{"compound": "Al4InP3Sb2", "space_group": "Cm", "system": "C at the P position (CP) (site 3 of 3), 1-in-9 replacement", "method": "DFT (LDA)", "remark": "doubtful: it includes the strain energy of another functional's geometry", "substitution energy [eV]": 2.0}
{"compound": "Hf3TaS2Te3Se3", "space_group": "Pm", "method": "r2SCAN+D3(BJ)", "DOS within ~0.4 eV of E_F [states/eV per atom]": 0.337, "isotropic shear modulus μ (Hill approximation) [GPa]": 21.65, "Hill-averaged Young's modulus [GPa]": 52.78, "energy of mixing ΔE_mix (reference states: Hf3TaS2Se6 and Hf3TaS2Te6, both in space group P2/m) [meV atom⁻¹]": 9.987, "Poisson's ratio from the Hill-averaged bulk and shear moduli": 0.219}
{"compound": "Cu2LiNaRb2As2", "space_group": "Pm", "method": "DFT (LDA)", "volume per atom [Å³/atom]": 24}
{"compound": "SnPdSe4", "space_group": "C2/m", "system": "2D form, 4-layer stack", "method": "SCAN+rVV10", "VBM depth below vacuum [eV]": 5.6}
{"compound": "SnSb2Te4", "space_group": "R-3m", "system": "Ti at the Sb position (TiSb), 1-in-8 replacement", "method": "r2SCAN+rVV10", "a [Å]": 4.312, "unit-cell parameter c [Å]": 41.93, "average distance from the dopant site to its 6 nearest neighbors [Å]": 2.888, "relative change in volume per atom [%]": -1.326}
{"compound": "RhRu2Ta", "space_group": "P4/mmm", "system": "neutral Ta vacancy (VTa), 32-atom simulation cell, with respect to the elemental phases", "method": "PET-OMat-S (machine-learned potential)", "formation energy [eV]": 4.4}
{"compound": "MgBaTe2O7", "space_group": "Ama2", "method": "MS1", "calculated largest spacing between adjacent energy levels near the Fermi level [eV]": 2.720, "calculated ε(lowest unoccupied) − ε(highest occupied) [eV]": 2.720}
{"compound": "Fe2Pt2Pd5", "space_group": "C2/m", "system": "(001) surface, 7.8 Å film", "method": "HISS", "net spin moment [μB per atom]": 1.1}
{"compound": "SnNi2Sb", "system": "(010)-cut slab, thickness ≈ 10 Å, indices referred to the ordered cell", "method": "HISS", "calculated energy band gap [eV]": 0.0}
{"compound": "ZrSnSe4", "space_group": "Cmc21", "system": "Br substituting for Se (site 4 of 4), 1 in 24", "method": "r2SCAN+D3(BJ)", "a [Å]": 3.791, "b [Å]": 15.30, "unit-cell parameter c [Å]": 10.90, "mean shortest interatomic distance from the doping site [Å]": 2.814, "relative change in volume per atom [%]": -0.625}
{"compound": "rhombohedral LaGaO3", "space_group": "R-3c", "system": "Cr substituting for Ga, 1 in 8", "method": "DFT-PBEsol", "substitution energy [eV]": -0.3}
{"compound": "Sc2IrPd3Si4", "space_group": "P-4m2", "system": "neutral Ir vacancy, 40-atom cell, from the pure elements", "method": "r2SCAN+SOC", "remark": "doubtful: it includes the strain energy of another functional's geometry", "formation energy [eV]": 2.5}
{"compound": "cesium hexachlorostannate", "space_group": "P-3m1", "system": "(10-10) slab, film 18.7 angstroms in thickness", "experiment": "bulk Cs2SnCl6 (Fm-3m): optical gap = 4.89 eV (powder, diffuse reflectance)", "method": "HISS", "calculated energy band gap [eV]": 4.8}
{"compound": "PtIr5W2", "space_group": "Amm2", "system": "Rh at the Ir position (RhIr) (site 2 of 3), 1-in-20 replacement", "method": "DFT (LDA)", "DOS within ~0.4 eV of E_F [states/eV per atom]": 0.677}
{"compound": "SnLa2Ge2", "space_group": "P4/mbm", "method": "DFT-HSE06", "DOS within ~0.4 eV of E_F [states/eV per atom]": 0.352}
{"compound": "TaRb2FrTe4", "space_group": "I-42m", "system": "neutral Ta vacancy (VTa), 32-atom host supercell", "method": "DFT-r2SCAN", "average outward displacement of the defect's nearest neighbors [Å]": -0.606, "largest displacement of a host atom [Å]": 0.809}
{"compound": "MoReS3Se", "space_group": "Cm", "system": "neutral Mo-on-Re antisite (next to 6 S), 24-atom cell", "method": "r2SCAN+D3(BJ)", "remark": "doubtful: the average over energy may be far from the value at the Fermi level itself, and can even change the other way", "DOS within ~0.4 eV of E_F [states/eV per atom]": 0.414}
{"compound": "Ag2TeI6", "space_group": "P-31m", "system": "2D form, 4-layer stack", "method": "PET-OMat-S+D3(BJ) (machine-learned potential)", "cleavage energy [J m⁻²]": 0.2}
{"compound": "Zn3SeTe2", "space_group": "Cc", "system": "(010) slab, film 12.6 angstroms in thickness", "method": "DFT (LDA)", "electron affinity [eV]": 3.9}
{"compound": "AuAgK2S2", "space_group": "Amm2", "method": "DFT-r2SCAN", "a [Å]": 9.185, "b [Å]": 4.369, "unit-cell parameter c [Å]": 7.605, "mass per unit volume [g/cm³]": 4.866, "average distance from each atom to its closest neighbor [Å]": 2.717, "mean separation ⟨d⟩ between sulfur and its 3 closest neighbors [Å]": 2.538}
{"compound": "Al5Co2Ta", "space_group": "I4/mmm", "system": "neutral Co vacancy (VCo), 40-atom host supercell", "method": "DFT-HSE06", "DOS within ~0.4 eV of E_F [states/eV per atom]": 0.163}
{"compound": "Au4SrBa", "space_group": "Immm", "method": "r2SCAN+SOC", "calculated energy band gap [eV]": 0.0}
{"compound": "Mo3TaSe8", "space_group": "Pm", "system": "2D form, 2-layer stack", "method": "DFT-r2SCAN", "vacuum work function [eV]": 5.5}
{"compound": "Mg2SeTe", "space_group": "R3m", "system": "(11-20) surface, 10.9 Å film", "method": "revTPSS", "electron affinity [eV]": 3.2}